Computed values

| crystal | symmetry | system | functional | remark | result | experiment |
|---|---|---|---|---|---|---|
| AgCuZnGeTe4 | I-4 | - | MACE-MPA-0 (machine-learned potential) | - | mean atomic volume 30.0 Å³/atom | - |
| Na2AgCl3 | Immm | - | AFQMC | - | cohesive energy per atom 3.175 eV/atom | - |
| Nb5Fe | P4/mmm | - | r²SCAN | - | near-Fermi-level density of states (DOS, window half-width ≈ 0.2 eV) 1.014 states/eV per atom; spin polarization ratio near the Fermi energy 9.56 %; largest single-site spin moment (m_max) 2.100 Bohr magnetons | - |
| Cs2PtH4 | I4/mmm | - | HSE06 | - | calculated density 4.471 g/cm3; mean nearest-neighbour (NN) spacing 2.083 Å; lattice parameter a 6.321 Å; c 8.645 Å; mean distance between the cesium site and the 8 closest atoms 3.163 Å | - |
| ordered K₀.₅Li₀.₅CuBr₂ | I222 | -0.5% uniaxial strain parallel to [010] | PBEsol | without LO-TO splitting | top zone-centre optical mode 304 cm^-1 | - |
| Br₂CdCl₂K₂ | I4/mmm | - | WC | - | mean atomic volume 31.7 Å³/atom | - |
| Ni3InSi2 | P6/mmm | - | PBEsol+DMFT | - | long-time d-shell moment in the paramagnet (maximum over sites) 0.028 Bohr magnetons; highest instantaneous on-site magnetic moment of the d electrons 0.965 Bohr magnetons; quasiparticle mass enhancement 1/Z 1.131 | - |
| Se₂SnTe₂Zn₂ | P2 | pressure: 6 GPa | PET-OMat-S (machine-learned potential) | - | min. optical phonon freq. at Γ (imag. as negative) 39.07 cm^-1 | - |
| Nb2GaP | R-3m | on the lattice of Zr2GaP | HSE06 | without LO-TO splitting | top zone-centre optical mode 371 cm^-1 | - |
| Pt3SeS3Te2 | P3m1 | -2.4% biaxial strain in the (0001) plane | r2SCAN+D3(BJ) | without LO-TO splitting | top zone-centre optical mode 326 cm^-1 | - |
| InTe | Fm-3m | - | PET-OMAD-S (machine-learned potential) | - | G_VRH 17.02 GPa; E_VRH 45.37 GPa; c11 77.61 GPa; c12 29.16 GPa; c44 13.39 GPa; ν_VRH 0.333 | - |
| Mg₄S₃Se₃Zn₂ | P3m1 | - | MGGAC | - | hole effective mass mh* harmonically averaged over directions 0.697 m₀ | - |
| Hg2SeTe | P3m1 | +1.5% uniaxial strain along [1-100] | PET-OMAD-S (machine-learned potential) | - | strain energy Es 0.780 meV atom⁻¹; axial stress under uniaxial loading (tensile positive) 0.525 GPa | - |
| lanthanum nickel carbide | Amm2 | - | PBEsol | without LO-TO splitting | top zone-centre optical mode 1358 cm^-1 | - |
| Co3Si2 | R-3m | - | MACE-MPA-0 (machine-learned potential) | without LO-TO splitting | top zone-centre optical mode 417 cm^-1 | - |
| CdTi | P-6m2 | - | PBEsol | - | mean atomic volume 18.5 Å³/atom | CdTi (P4/nmm): volume = 18.88 Å³/atom (diffraction) |
| Fe₆GaIn₂Ti₃ | Immm | - | LDA | - | near-Fermi-level density of states (DOS, window half-width ≈ 0.4 eV) 1.016 states/eV per atom; spin polarization ratio near the Fermi energy -43.52 %; largest single-site spin moment (m_max) 0.549 Bohr magnetons | - |
| La₂P₂PdPt | P-6m2 | (0001) biaxial strain, ε = -2% | r²SCAN | doubtful | strain energy Es 14.18 meV atom⁻¹ | - |
| CuPtRhTa | F-43m | - | PBEsol+SOC | - | near-Fermi-level density of states (DOS, window half-width ≈ 0.2 eV) 0.745 states/eV per atom; mean magnitude of the group velocity on the Fermi surface 3.454 10⁵ m/s | - |
| HfLaNi | P4/nmm | - | PBEsol | - | min. optical phonon freq. at Γ (imag. as negative) 62.82 cm^-1; phonon-limited basal-plane resistivity at 300 K 28.12 micro-ohm cm; phonon-limited electrical resistivity ρc at 300 K 20.00 micro-ohm cm; λep 0.481; conduction-electron mean free path at 300 K 4.842 nm | - |
| MgCd4S3Te2 | R3m | - | r²SCAN | - | average electron effective mass 0.16 m₀ | - |
| Ta₇Ti | P4/mmm | keeping the TiMo₇ lattice | vdW-DF3-opt1 | - | near-Fermi-level density of states (DOS, window half-width ≈ 0.2 eV) 1.372 states/eV per atom | - |
| In₂LiSbTe₂ | I-4m2 | - | PBEsol | - | B0 31 GPa | - |
| O₁₀Sr₄Ti₃ | I4/mmm | (110) biaxial strain, ε = +0.8% | r²SCAN | - | theoretical energy band gap 2.23 eV | O10Sr4Ti3 (I4/mmm): band gap = 3.39 eV (film, 49.3 nm, in the basal plane, ellipsometry and reflectivity) |